{"formula": "Al2GaP3", "sg": "P3m1, no. 156", "xc": "HSE06@PBE", "calculated E_g^dir [eV]": 3.083}
{"formula": "1T-SnSe2", "sg": "P-3m1, no. 164", "case": "isolated sheet, 2L", "xc": "DFT (LDA)", "cleaving energy [J m⁻²]": 0.21}
{"formula": "CoYC2", "sg": "Amm2, no. 38", "xc": "PET-OMat-S (machine-learned potential)", "formation energy per atom [eV atom⁻¹]": -0.41}
{"formula": "rutile GeO2", "sg": "P42/mnm", "case": "neutral Ge vacancy, 24-atom cell", "xc": "DFT (LDA)", "remark": "doubtful: the moment doesn't fit the electron count, so bands are partly filled on this k-mesh", "M_tot per cell [Bohr magnetons]": 3.656, "maximum spin magnetic moment on a single atom [Bohr magnetons]": 0.359}
{"formula": "CoMoTi", "sg": "Ima2, no. 46", "case": "Ni-for-Co substitution (NiCo), 1 in every 8 substituted", "xc": "DFT-PBEsol", "unit-cell edge length a [Å]": 4.788, "unit-cell edge length b [Å]": 5.846, "cell parameter along the c axis [Å]": 5.891, "average distance from the impurity site to the 10 nearest atoms [Å]": 2.498, "volume change per atom [%]": 0.151}
{"formula": "Zn2BaAs2(010) surface", "sg": "Pnma, no. 62", "case": "d_slab = 4.2 Å", "xc": "revPBE+D3(BJ)", "electron affinity (EA) [eV]": 2.73}
{"formula": "Sr2ZrPbO6", "sg": "Fm-3m", "xc": "DFT-PBE", "isotropic shear modulus μ (Hill approximation) [GPa]": 60.89, "E_Hill [GPa]": 158.5, "single-crystal elastic constant C11 [GPa]": 265.7, "single-crystal elastic constant C12 [GPa]": 67.18, "single-crystal elastic constant C44 [GPa]": 43.42, "ω_max(Γ) of the simulation cell [cm-1]": 775.5}
{"formula": "NiPt2Co", "sg": "Pmmm, no. 47", "xc": "EAM (force field)", "atomic volume [A^3/atom]": 12.8}
{"formula": "Ti2OS2(11-20) surface", "sg": "P-6m2, no. 187", "case": "d_slab = 6.7 Å", "xc": "DFT-PBE", "remark": "doubtful: it includes the strain energy of another functional's geometry", "surface formation energy [J m⁻²]": 0.95}
{"formula": "Na2LiN3C3O3", "sg": "Cm", "xc": "PW91", "remark": "doubtful: it includes the strain energy of another functional's geometry", "E_mix (ref. NaNCO and LiNCO, both R3m) [meV per atom]": 3.403}
{"formula": "AlCoNi(110) surface", "sg": "F-43m, no. 216", "case": "d_slab = 3.9 Å", "xc": "MEAM (force field)", "surface formation energy [J m⁻²]": 1.03}
{"formula": "4H-ZnS", "case": "As-for-S substitution (AsS) (site 1 of 2), 1 in every 16 substituted", "xc": "rSCAN", "remark": "doubtful: the moment doesn't fit the electron count, so bands are partly filled on this k-mesh", "M_tot per cell [Bohr magnetons]": 0.777, "maximum spin magnetic moment on a single atom [Bohr magnetons]": 0.178}
{"formula": "Ga3Y", "sg": "P6_3/mmc, no. 194", "case": "neutral missing Y atom (VY), 24-atom cell, Ga-rich growth conditions", "xc": "DFT-PBEsol", "defect formation energy [eV]": 0.79}
{"formula": "Sn3Ge", "sg": "I-42d, no. 122", "xc": "MACE-MPA-0 (machine-learned potential)", "enthalpy of mixing ΔH_mix with respect to pure I41/amd tin and I41/amd germanium [meV per atom]": 7.466}
{"formula": "SnCoO3", "sg": "R32, no. 155", "xc": "DFT-PBE", "net magnetization [μB per atom]": 0.60}
{"formula": "Ga2PtFe(110) surface", "sg": "P4/mmm, no. 123", "case": "d_slab = 10.5 Å", "xc": "DFT-PBE", "remark": "doubtful", "electronic DOS in a window of about ±0.2 eV centered on the Fermi energy [states/eV per atom]": 0.674}
{"formula": "α-PtO2", "sg": "P-3m1", "case": "sheet, 3 layers", "xc": "PBE+D3(BJ)", "cleaving energy [J m⁻²]": 0.49}
{"formula": "MnP-type PtSi(100) surface", "case": "d_slab = 8.5 Å", "xc": "MACE-MPA-0 (machine-learned potential)", "surface formation energy [J m⁻²]": 1.48}
{"formula": "ZrHf2Se3Te3", "sg": "Cm, no. 8", "case": "isolated sheet, 2L", "xc": "PBE+D3(BJ)", "cleaving energy [J m⁻²]": 0.49}
{"formula": "AlGaAsSb", "sg": "R3m, no. 160", "case": "at a (0001) biaxial strain of +0.8%, indices referred to the ordered structure's axes", "xc": "DFT (LDA)", "calculated largest gap near E_F [eV]": 0.205, "calculated HOMO-LUMO gap [eV]": 0.205}
{"formula": "NiCoSi4(11-20) surface", "sg": "R-3m, no. 166", "case": "d_slab = 9.4 Å", "xc": "SevenNet-0 (machine-learned potential)", "surface formation energy [J m⁻²]": 0.99}
{"formula": "Bi2Pt", "sg": "I4/mmm, no. 139", "xc": "DFT-PBE", "single-crystal elastic constant C13 [GPa]": 35.66, "single-crystal elastic constant C33 [GPa]": 59.51, "single-crystal elastic constant C44 [GPa]": 13.09, "ν (Hill average)": 0.378, "longitudinal sound speed in the polycrystalline material [km s⁻¹]": 2.321, "S-wave velocity of the polycrystalline material [km s⁻¹]": 1.028}
{"formula": "Hf2SnZrSi4O16", "sg": "Immm, no. 71", "case": "neutral Hf antisite on the Si site (HfSi) (site 2 of 2), 24 atoms per supercell, pure elements as reference", "xc": "MACE-MPA-0 (machine-learned potential)", "defect formation energy [eV]": -2.25}
{"formula": "SnMgN2", "sg": "P3m1, no. 156", "case": "neutral missing Mg atom (VMg), biaxially strained by -2% in the (0001) plane, cell of 36 atoms", "measured": "undoped SnMgN2 (alloy, Fm-3m): band gap = 2.3 eV", "xc": "PBE0", "remark": "doubtful: the moment doesn't fit the electron count, so bands are partly filled on this k-mesh", "calculated largest gap near E_F [eV]": 0.718, "calculated HOMO-LUMO gap [eV]": 0.000, "M_tot per cell [Bohr magnetons]": 2.25, "maximum spin magnetic moment on a single atom [Bohr magnetons]": 0.477}
{"formula": "Cu(110) surface", "case": "d_slab = 11.3 Å", "measured": "Cu (Fm-3m): mean surface energy = 1.7 J/m² (approximate, solid-vapour)", "xc": "DFT-r2SCAN", "surface formation energy [J m⁻²]": 1.82}
{"formula": "wurtzite GaP", "sg": "P6_3mc, no. 186", "case": "Zn-for-Ga substitution (ZnGa), dopant: Zn, 5.56%", "xc": "DFT-PBEsol", "unit-cell edge length a [Å]": 3.821, "cell parameter along the c axis [Å]": 6.328, "average distance from the impurity site to the 4 nearest atoms [Å]": 2.334, "volume change per atom [%]": -0.317}
{"formula": "CsCl-type RbBr(110) surface", "case": "d_slab = 11.5 Å", "xc": "PBE+D3", "electron affinity (EA) [eV]": 1.54}
{"formula": "MoWTa2P4", "sg": "Cm, no. 8", "case": "As-for-P substitution (AsP) (next to 2 Mo and 4 Ta), dopant: As, 25%", "xc": "r²SCAN+rVV10", "electronic DOS in a window of about ±0.4 eV centered on the Fermi energy [states/eV per atom]": 0.408}
{"formula": "Cs2Rb2Cl3Br", "sg": "Pmm2", "case": "neutral Rb interstitial, under +0.8% of biaxial strain in the (100) plane ({110} on the underlying tetragonal axes), 32-atom cell", "xc": "DFT-r2SCAN", "remark": "doubtful: the moment doesn't fit the electron count, so bands are partly filled on this k-mesh", "M_tot per cell [Bohr magnetons]": 0.750, "maximum spin magnetic moment on a single atom [Bohr magnetons]": 0.041}
{"formula": "Sn2Cu5Ag", "sg": "Pmm2, no. 25", "xc": "DFT (LDA)", "remark": "doubtful: it includes the strain energy of another functional's geometry", "formation energy per atom [eV atom⁻¹]": 0.06}
{"formula": "GeSiCSn", "sg": "R3m, no. 160", "xc": "DFT-PBE", "formation energy per atom [eV atom⁻¹]": 0.37}
{"formula": "In4PAs3", "sg": "R3m, no. 160", "case": "neutral missing As atom (VAs) (site 3 of 3), 32 atoms per supercell, pure elements as reference", "xc": "MACE-MPA-0 (machine-learned potential)", "defect formation energy [eV]": 1.84}